Simulation summary

According to GGA-PBEsol, Cs$_4$TaNb$_3$N$_8$ (space group P$\bar{4}$, no. 81) has a calculated smallest direct gap of 1.937 eV.
According to DD-r2SCANH, Na$_5$CuO$_2$Te (space group P4/mmm, no. 123) (sheared by +2.4% between the [100] and [001] axes) has a calculated smallest direct gap of 3.825 eV.
Experiment gives BaAl2O4 (P63) an optical gap of 6.5 eV (roughly, at 10 K, by ultraviolet excitation spectroscopy, on a powder). At the MS2 level, paraelectric barium monoaluminate (+2.4% [0001] uniaxial strain) shows a calculated smallest direct gap of 4.480 eV.
At the HSE level, SrPb2Te3 (space group P-3m1) shows a calculated smallest direct gap of 1.733 eV, a shear modulus (Hill average) of 23.57 GPa, a Young's modulus (Hill average) of 58.95 GPa, an elastic constant C11 of 68.83 GPa, an elastic constant C12 of 18.76 GPa and an elastic constant C13 of 29.93 GPa.